Computed values

ZrSnN2Cl2, two-dimensional structure, +1% equibiaxial in-plane strain / CHGNet 0.3.0 (machine-learned potential) / ΔE vs. the undeformed cell 1.398 meV per atom / mean normal membrane stress (tension positive) 1.210 N/m
Ir / PBEsol / cell volume per atom 14.0 Å^3/atom [measured: volume = 14.15 Å³/atom (diffraction)]
rhombohedral AlBN2 in R3m, biaxially strained by +0.5% in the (0001) plane / PBE / lattice strain Δd/d_0 of the (0001) planes -0.143 %
tetragonal ZrSe2 in I-42d / PBEsol / theoretical VBM–CBM gap 1.68 eV [measured: ZrSe2 (P-3m1): band gap = 1.12 eV (single crystal, optical absorption)]
cubic ScRh3C in Pm-3m / LDA+U / theoretical VBM–CBM gap 0.00 eV
tetragonal PdCoGaAl in P4mm, under 2 GPa / PBEsol / lattice parameter along the a axis 2.869 Å / c lattice constant 6.148 Å / D_calc 8.600 g/cm3 / average distance from each atom to its closest neighbor 2.497 Å / shortest Ga–neighbor distance in the first coordination shell 2.453 Å / maximum first-shell bond length around gallium 2.869 Å
tetragonal Ag2AlInTe4 in I-4, biaxially strained by +0.8% in the (001) plane / r2SCAN / lattice parameter along the a axis 6.493 Å / c lattice constant 12.33 Å / D_calc 5.544 g/cm3 / average distance from each atom to its closest neighbor 2.703 Å / shortest Al–neighbor distance in the first coordination shell 2.639 Å / maximum first-shell bond length around aluminum 2.639 Å
monoclinic ZnCdGa4Se8 in C2 / PET-MAD-S 1.6 (machine-learned potential) / shear modulus (VRH average) 23.54 GPa / Young's modulus (Voigt–Reuss–Hill average) 58.88 GPa / ν (Hill average) 0.251 / longitudinal wave speed c_L in a polycrystal 3.716 km/s / shear sound speed (polycrystalline) 2.143 km/s / elastic Debye temperature θ_D 241.7 K
L12 ScPt3 / SevenNet-0 (machine-learned potential) / E_form -1.04 eV per atom [measured: formation enthalpy = -380 kJ/mol, or -0.98 eV/atom]
L10 PdNi in P4/mmm / PBE / theoretical VBM–CBM gap 0.00 eV
CdI2, two-dimensional structure / rSCAN (remark: doubtful: it includes the strain energy of another functional's geometry) / E_form -0.86 eV per atom
tetragonal BaTiO3 in P4mm / SevenNet-l3i5 (machine-learned potential) (remark: without LO-TO splitting) / highest optical phonon frequency at Γ 561 cm-1 [measured: highest zone-centre phonon = 520 cm⁻¹ (tetragonal perovskite, powder, 300 K, Raman spectroscopy)]
V3Co in Pm-3n, +0.8% biaxial strain in the (001) plane / MEAM (force field) / ΔE vs. the undeformed cell 1.207 meV per atom / average in-plane stress (σ_xx + σ_yy)/2 (tensile > 0) 1.861 GPa
Ni2AgCu3 in Pm / PET-OMat-S (machine-learned potential) / bulk modulus K 149 GPa
alpha-quartz GeO2 in P3_221 / PET-OMat-S+D3(BJ) (machine-learned potential) / cell volume per atom 13.7 Å^3/atom [measured: volume = 13.54 Å³/atom (298 K, diffraction)]
rhombohedral PbSrF4 in R-3m / PBEsol / shear modulus (VRH average) 28.70 GPa / Young's modulus (Voigt–Reuss–Hill average) 76.40 GPa / elastic tensor component C11 112.4 GPa / elastic tensor component C12 55.71 GPa / elastic tensor component C13 57.98 GPa
rhombohedral LaInOTe in R3m / MACE-MPA-0 (machine-learned potential) / cell volume per atom 27.0 Å^3/atom
cubic VMn2Tl in Fm-3m, keeping the VMn2Al lattice / PBE (remark: doubtful) / theoretical VBM–CBM gap 0.00 eV
cubic NaBaCeSbO6 in F-43m / LDA (remark: doubtful: it includes the strain energy of another functional's geometry) / E_form -2.75 eV per atom
tetragonal Pb2TiSnO6 in P4mm, (110) biaxial strain, ε_∥ = +3.6%, ε_⊥ = 0 / PBEsol / average distance from each atom to its closest neighbor 2.090 Å / shortest Pb–neighbor distance in the first coordination shell 2.531 Å / maximum first-shell bond length around lead 3.188 Å
tetragonal GeHfO4 in P-42_1m / r2SCAN / E_form -2.79 eV per atom
rhombohedral Tl3AsSe3 in R3m / r2SCAN / lowest zone-centre optic mode frequency (negative when imaginary) 18.93 cm-1
trigonal Co2Pd in P-3m1, +1.5% uniaxial strain parallel to [0001] / PBEsol / N(E) within ~0.2 eV of E_F 0.887 states/eV per atom / average band velocity magnitude at E_F 3.656 10⁵ m/s / spin polarisation of the electronic states near the Fermi level -61.04 % / largest local magnetic moment (spin contribution) 1.790 Bohr magnetons
MgCdAl4O8 in F-43m / PBE / conduction-band effective mass 0.34 m₀
eskolaite (Cr2O3), (11-20) biaxial strain, ε_∥ = +1%, ε_⊥ = 0 / PBEsol / average distance from each atom to its closest neighbor 1.952 Å / shortest O–neighbor distance in the first coordination shell 1.952 Å / maximum first-shell bond length around oxygen 2.012 Å
hexagonal CoSe in P6_3/mmc, -1.2% uniaxial strain parallel to [0001] / PET-OMat-S (machine-learned potential) (remark: without LO-TO splitting) / highest optical phonon frequency at Γ 238 cm-1
rock salt HfN / PBE / N(E) within ~0.2 eV of E_F 0.314 states/eV per atom / average band velocity magnitude at E_F 10.65 10⁵ m/s / shear modulus (VRH average) 155.0 GPa / Young's modulus (Voigt–Reuss–Hill average) 390.8 GPa / elastic tensor component C11 593.0 GPa / elastic tensor component C12 112.0 GPa [measured: shear modulus = 141 GPa (isotropic average), Young's modulus = 420 GPa (ceramic, 298 K, 5% porosity), C11 = 679 GPa (rock salt), C12 = 119 GPa (rock salt)]
tetragonal KLaCr2O6 in P4/mmm / PBE / N(E) within ~0.2 eV of E_F 0.487 states/eV per atom / spin polarisation of the electronic states near the Fermi level 99.95 % / largest local magnetic moment (spin contribution) 1.568 Bohr magnetons
trigonal In2NP in P3m1, +1.6% uniaxial strain parallel to [1-100] / LAK / N(E) within ~0.2 eV of E_F 0.070 states/eV per atom
monoclinic CeCu3GaAl in P2/m, biaxially strained by +2.4% in the (010) plane / LDA / maximum first-shell bond length around aluminum 2.664 Å / lattice strain Δd/d_0 of the (010) planes -1.730 %
Ga2AlSb3 in I-4m2, -3% biaxial strain in the (001) plane / PBEsol / cell volume per atom 27.9 Å^3/atom
tetragonal GeBiInS4 in I-4m2 / TPSS / N(E) within ~0.2 eV of E_F 0.105 states/eV per atom